- C₆H₁₀N₄O in P1̄, at 1 GPa: rVV10 volume 9 Å³/atom [lab value: C6H10N4O (P-1) at ambient pressure: volume = 10.34 Å³/atom (123 K, diffraction)]
- Sr₂AlNbO₆ in P4/mmm, -1% uniaxial strain parallel to [001]: GGA-PBEsol volume 12 Å³/atom
- Co3Pt4Cu5 in P3m1, +0.75% uniaxial strain along [11-20]: r²SCAN volume 13 Å³/atom
- N in C222₁, at 2 GPa: rev-vdW-DF2 volume 16 Å³/atom